Formula	Space group	Case	Theory	Remark	Result	lab value
SiMoN2Cl4	Amm2	-	LDA	-	calculated direct gap Eg,dir 1.718 eV	-
ordered HgS₀.₅Se₀.₅	P6₃mc	-	SevenNet-l3i5 (machine-learned potential)	-	mean atomic volume 29 A^3/atom	-
Co3 Ni1 Si8	R3̄m	biaxial ε∥ = -3%, (0001) plane	GFN1-xTB (tight binding)	-	mean atomic volume 14 A^3/atom	-
Cu1 Pd2 Sn1	P6̄m2	-	PBE	-	density of electronic states g(E) within roughly 0.2 eV on either side of the Fermi level 0.408 states/eV per atom; average electron speed at the Fermi level 6.268 10⁵ m/s	-
alpha-quartz silica	P3₁21	-	PBE+D3(BJ)	-	calculated direct gap Eg,dir 6.135 eV	SiO2 (P42/mnm): optical gap 8.75 eV (single crystal, 290 K, optical absorption threshold)
Ge2 Lu2 O5	P3̄m1	at 4 GPa	PBEsol	-	me* 0.32 m_e	-
ordered W₀.₅Mo₀.₅Se₀.₂₅Te₁.₇₅	P3m1	-	rev-vdW-DF2	-	me* 0.58 m_e	-
iron arsenide	F4̄3m	-	LDA	-	calculated band gap Eg 0.0 eV	FeAs (Pnma): band gap 0 eV (metallic, no gap)
Co3NiCu2	Cm	-	EAM (force field)	-	bulk modulus B 153 GPa	-
cesium scandium molybdate	P3̄m1	+1% [11̄00] uniaxial strain	r²SCAN	doubtful	hole effective mass (harmonic mean over directions) 3.549 m_e	-
rock-salt vanadium nitride	-	at the lattice parameters of TiN	PBEsol	without LO-TO splitting	highest phonon wavenumber at q = 0 (without LO–TO splitting) 253 cm^-1	-
TaNb3N4	Pm	-	PET-OMat-S (machine-learned potential)	without LO-TO splitting	highest phonon wavenumber at q = 0 (without LO–TO splitting) 586 cm^-1	-
ordered WS₁.₅Se₀.₅	P3m1	under biaxial strain of +1% in the (0001) plane, other dimensions fixed	PBE+D3(BJ)	-	⟨dNN⟩ 2.436 Å; minimum first-shell coordination distance d_min of S 2.413 Å; maximum distance from S to its first-shell neighbors 2.421 Å	-
Pd5 Si6	C2/c	at 6 GPa	PBEsol	-	calculated density 7.615 g/cc; ⟨dNN⟩ 2.426 Å; mean first-shell distance at the Pd site 2.623 Å	-
Cr1 N3 Nb1 V1	P6̄2m	-	PET-OMat-S (machine-learned potential)	-	formation energy from the elements -0.8 eV atom⁻¹	-
Al2AsSb	P3m1	-	PBE0	-	calculated direct gap Eg,dir 1.711 eV	-
titanium orthosilicate	Cmmm	biaxial ε∥ = +1.6%, (001) plane	PBE	-	mean atomic volume 10 A^3/atom	-
10H-ZnS	P63mc	-3% biaxial strain in the (10-10) plane	PBE	-	length of lattice vector c 30.51 Å; calculated density 4.155 g/cc; ⟨dNN⟩ 2.321 Å; minimum first-shell coordination distance d_min of Zn 2.320 Å; maximum distance from Zn to its first-shell neighbors 2.349 Å; relative change in the (101̄0) interplanar spacing 2.486 %	unstrained ZnS (wurtzite 10H, P63mc): a = 3.824, c = 31.2 Å; unstrained ZnS (β, hexagonal 6mm, P63mc): density 4.1 g/cm³ (single crystal)
Tl3Cr2SbO6	C2/m	-	PBE+U	-	formation energy from the elements -1.6 eV atom⁻¹	-
In3 P2 Sb1	P3m1	-	MACE-MPA-0 (machine-learned potential)	-	lowest ω_opt(Γ) (< 0 if imaginary) 37.76 cm^-1	-
cubic SrWO₃	-	at the lattice parameters of BaWO₃	r²SCAN	-	⟨dNN⟩ 2.193 Å; Sr-site bond length averaged over the 12 nearest neighbours 2.864 Å	-
RhTe2	Pa-3	-	PBEsol	-	density of electronic states g(E) within roughly 0.4 eV on either side of the Fermi level 0.618 states/eV per atom	-
nickel metavanadate	-	isolated sheet, +1.5% in-plane biaxial strain	PBEsol	doubtful	me* 3.17 m_e	-
ordered CdS₀.₇₅Se₀.₂₅	P3m1	-	SevenNet-l3i5 (machine-learned potential)	-	bulk modulus B 51 GPa	-